Computed values

DFT (PBEsol) run on tetragonal barium dioxide (space group I4/mmm), under 7.5 GPa pressure (remark: without LO-TO splitting) finished: highest-frequency Γ mode without LO–TO splitting = 943 cm^-1; vs experiment: BaO2 (I4/mmm) at ambient pressure: highest zone-centre phonon 843 cm⁻¹ (powder, Raman)
DFT (PBEsol) run on trigonal NaGe2 (space group P-3m1) (remark: without LO-TO splitting) finished: highest-frequency Γ mode without LO–TO splitting = 252 cm^-1
PET-OMat-S (machine-learned potential) run on tetragonal In2BP2As (space group I-4m2) (remark: without LO-TO splitting) finished: highest-frequency Γ mode without LO–TO splitting = 569 cm^-1
PET-OMat-S (machine-learned potential) run on AlB2-type MgB2 (space group P6/mmm), at 10 GPa (remark: without LO-TO splitting) finished: highest-frequency Γ mode without LO–TO splitting = 720 cm^-1
DFT (PBEsol) run on rock-salt strontium monosulfide, under 3 GPa pressure (remark: without LO-TO splitting) finished: highest-frequency Γ mode without LO–TO splitting = 206 cm^-1; vs experiment: SrS (Fm-3m) at ambient pressure: zone-centre TO phonon 185 cm⁻¹
DFT (LDA) run on L1₁-ordered PtCu, under uniaxial strain of +4.5% in the [0001] direction (remark: without LO-TO splitting) finished: highest-frequency Γ mode without LO–TO splitting = 222 cm^-1
DFT (PBEsol) run on trigonal GeSi3 (space group P3m1), -0.8% (0001) biaxial strain (remark: without LO-TO splitting) finished: highest-frequency Γ mode without LO–TO splitting = 499 cm^-1; vs experiment: Si0.75Ge0.25 (diamond-type random alloy, Fd-3m): highest zone-centre phonon 502 cm⁻¹ (film, 300 K, Raman scattering)
DFT (LDA) run on tetragonal PbSiGe2 (space group P-4m2) (remark: without LO-TO splitting) finished: highest-frequency Γ mode without LO–TO splitting = 358 cm^-1
DFT (PBEsol) run on rock-salt hafnium(III) nitride (space group Fm-3m), under uniaxial strain of +0.8% in the [110] direction (remark: without LO-TO splitting) finished: highest-frequency Γ mode without LO–TO splitting = 506 cm^-1
DFT (LDA) run on L21 HfPd2Al, under 16 GPa pressure (remark: without LO-TO splitting) finished: highest-frequency Γ mode without LO–TO splitting = 284 cm^-1
DFT (PBEsol) run on trigonal copper dialuminide (space group P-3m1) (remark: without LO-TO splitting) finished: highest-frequency Γ mode without LO–TO splitting = 344 cm^-1
DFT (PBE) run on trigonal YAlN2 (space group P3m1) (remark: without LO-TO splitting) finished: highest-frequency Γ mode without LO–TO splitting = 693 cm^-1